Ga3N2As (space group P3m1), +1% biaxial strain in the (0001) plane / MS2 / calculated band gap E_g 0.00 eV
M-TaYO4 / PBE0@PBE / calculated band gap E_g 6.63 eV [experiment: band gap 5.0 eV (transmittance)]
Ti2HfPb3O9 (space group P-3m1) / r²SCAN / calculated band gap E_g 2.47 eV
MoSSe (space group P6_3mc), +1.6% biaxial strain in the (0001) plane / PBE0 / calculated band gap E_g 1.86 eV [experiment: MoSSe (P3m1): optical gap 1.68 eV (film, 1 layer, photoluminescence)]
TaSrP2Br (space group Ima2) / GGA-PBEsol / calculated band gap E_g 0.00 eV
NiPdCoFe (space group Pmmm), +3.6% shear strain between [001] and [100] / r²SCAN / calculated band gap E_g 0.00 eV
AlIn2P3 (space group P3m1), on the lattice of In2AlAs3 / LDA / calculated band gap E_g 0.63 eV
LiAuSb (space group F-43m) / rev-vdW-DF2 / calculated band gap E_g 0.00 eV
Zn2GeSiN4 (space group Pc), -0.5% biaxial strain in the (100) plane / HSE06@PBE / calculated band gap E_g 3.90 eV
MoSeTe (space group P-6m2), +2.25% uniaxial strain along [1-100] / HSE06 / calculated band gap E_g 0.76 eV
Zn3Hg2S4Se (space group R3m) / LAK / calculated band gap E_g 1.06 eV
GeI2, atomically thin sheet / HSE06 / calculated band gap E_g 2.77 eV
PdNiSn2 (space group Pmn21), on the lattice of PdNiGe2 / GGA-PBE / calculated band gap E_g 0.00 eV
MgZnTe2 (space group P-4m2), +2% biaxial strain in the (001) plane / HSE06@PBE / calculated band gap E_g 2.24 eV
CoAuAs2 (space group P-3m1), +3% biaxial strain in the (10-10) plane / LAK / calculated band gap E_g 0.00 eV
ZrHf3O8 (space group P-1), P-1 order with 41% unlike pairs / HSE06@PBE / calculated band gap E_g 5.76 eV
FeSrBaH6 (space group F-43m) / HSE06 / calculated band gap E_g 3.26 eV
Al2GaIn4P7 (space group R3m), -1.5% uniaxial strain along [11-20] / LDA / calculated band gap E_g 0.48 eV
AgCuO (space group F-43m) / AM05 / calculated band gap E_g 0.00 eV
Ge3Si11 (space group R3m), -1% uniaxial strain along [0001] / GFN1-xTB (tight binding) / calculated band gap E_g 0.43 eV
Pt2SnS6 (space group P-31m), +2% biaxial strain in the (0001) plane, other dimensions held / HSE06@PBE / calculated band gap E_g 1.42 eV
Mn2NiAuPb2 (space group R3m) / LAK / calculated band gap E_g 0.00 eV
Ag3InO2 (space group Pmma) / r²SCAN / calculated band gap E_g 0.00 eV
AlBSb2 (space group Pmma), at 6 GPa / HSE06 / calculated band gap E_g 0.00 eV